Computed values

* C8H9N3O2S2 [P-1, #2]: LDA volume per atom 9 Å^3/atom [experimental value: volume 10.53 Å³/atom (293 K, diffraction)]
* Y4RuNi3 [I4/mmm, #139], biaxial ε∥ = +1.5%, (001) plane: r²SCAN volume per atom 20 Å^3/atom
* Ba2BiI [R-3m]: PET-OMAD-S (machine-learned potential) volume per atom 45 Å^3/atom
* YCo2As2 [I4/mmm]: WC volume per atom 15 Å^3/atom